MnTe [Fm-3m] | GGA-PBEsol (remark: not the ground state) | bulk modulus B 53 GPa [experiment: MnTe (P63/mmc): bulk modulus 54 GPa]
ilmenite-type calcium stannate | MACE-MPA-0 (machine-learned potential) | volume 14 Å^3/atom [experiment: volume 13.29 Å³/atom (diffraction)]
FeRuP [Amm2, no. 38] | MACE-MPA-0 (machine-learned potential) | lowest Γ-point phonon frequency excluding acoustic modes (imaginary reported as negative) 91.09 1/cm
SrScIr4 [F-43m, no. 216], under biaxial strain of +4.5% in the (001) plane, other dimensions fixed | GGA-PBEsol | mean density of states in a window of roughly ±0.2 eV centred on EF 0.820 states/eV per atom | elastic strain energy 74.37 meV per atom | average in-plane stress (σxx + σyy)/2 (tensile > 0) 13.37 GPa
cubic barium titanate | PBE+U (remark: doubtful) | reciprocal of the direction-averaged inverse hole effective mass 1.186 m0
Mn2GaB [Pmn21] | GGA-PBEsol | net magnetic moment μ 1.0 μB per atom
Zr2TiPtSi4 [Pm], +2% biaxial strain in the (001) plane, other dimensions held | r²SCAN | mean density of states in a window of roughly ±0.2 eV centred on EF 0.480 states/eV per atom | elastic strain energy 12.50 meV per atom | average in-plane stress (σxx + σyy)/2 (tensile > 0) 5.694 GPa
GeSiC2 [P3m1, no. 156], ε_biax = +2.4% in the (11-20) plane | GFN1-xTB (tight binding) | elastic strain energy 17.05 meV per atom | average in-plane stress (σxx + σyy)/2 (tensile > 0) 9.319 GPa
HfZr2TiO8 [Pm, no. 6], -1% uniaxial strain parallel to [001] | GGA-PBEsol | reciprocal of the direction-averaged inverse hole effective mass 2.529 m0 | elastic strain energy 0.277 meV per atom | σ_uniaxial (tensile > 0) -0.389 GPa
ZrHf3O8 [C222] | GGA-PBE | D_calc 7.326 g/cm^3 | nearest-neighbor distance averaged over all atoms 2.068 Å | unit-cell parameter a 5.674 Å | b lattice parameter 10.63 Å | c 5.674 Å | mean bond length between the Hf site and its 6 nearest neighbours 2.091 Å
Mg3PAs [Pmm2], +1% biaxial strain in the (001) plane | HSE06@PBE | calculated Eg 1.9 eV
Ba2OTe [R-3m], -0.75% biaxial strain in the (11-20) plane | SevenNet-0 (machine-learned potential) | volume 32 Å^3/atom [experiment: unstrained Ba2OTe (P4/nmm): volume 31.49 Å³/atom (200 K, diffraction)]
LiFeSnO4 [I-4m2, no. 119] | SevenNet-0 (machine-learned potential) | GH 35.74 GPa | VRH-averaged elastic modulus E 96.75 GPa | highest zone-center phonon frequency of the computed cell 658.1 1/cm | Poisson's ratio νH in the Hill approximation 0.354 | polycrystalline longitudinal sound velocity 5.622 km/s | S-wave velocity of the polycrystalline material 2.675 km/s
SrSnO3 [P4/mbm], -0.8% biaxial strain in the (001) plane | MACE-MPA-0 (machine-learned potential) | elastic strain energy 1.390 meV per atom | average in-plane stress (σxx + σyy)/2 (tensile > 0) -2.058 GPa
SnZrNb2S8 [P3m1], +0.8% biaxial strain in the (0001) plane | LDA | mean density of states in a window of roughly ±0.4 eV centred on EF 0.356 states/eV per atom
zinc-blende SiGe, ε_biax = -0.75% in the (001) plane | GGA-PBEsol | volume 21 Å^3/atom
CsSnClI2 [Pmmm], +0.5% biaxial strain in the (001) plane | optB88-vdW | calculated Eg 1.7 eV
MnFeSSe, nanosheet, uniaxially strained in-plane by -1.2%, normal to a shortest lattice vector | LDA (remark: doubtful) | electron work function 4.7 eV
Cs2BiPb3 [R-3m, no. 166] | GGA-PBEsol | calculated Eg 0.0 eV
cubic perovskite barium ruthenate | r²SCAN | mean density of states in a window of roughly ±0.2 eV centred on EF 0.256 states/eV per atom | electron spin polarization in an energy window around EF -50.94 % | largest on-site spin moment 1.605 Bohr magnetons
Ga3PAs2 [P3m1, no. 156], ordering with P3m1 symmetry, 17% of pairs unlike | LDA | volume 22 Å^3/atom
CaMgHfGe2 [Cmmm, no. 65], ε_biax = +1% in the (001) plane | MACE-MPA-0 (machine-learned potential) | elastic strain energy 1.543 meV per atom | average in-plane stress (σxx + σyy)/2 (tensile > 0) 1.165 GPa
Y2PbSnO6 [R-3, no. 148] | MACE-MPA-0 (machine-learned potential) | volume 16 Å^3/atom
silica (SiO2) [I4_1/amd, no. 141] | r²SCAN | calculated minimum vertical band gap 8.002 eV [experiment: SiO2 (P42/mnm): optical gap 8.75 eV (single crystal, 290 K, optical absorption threshold)]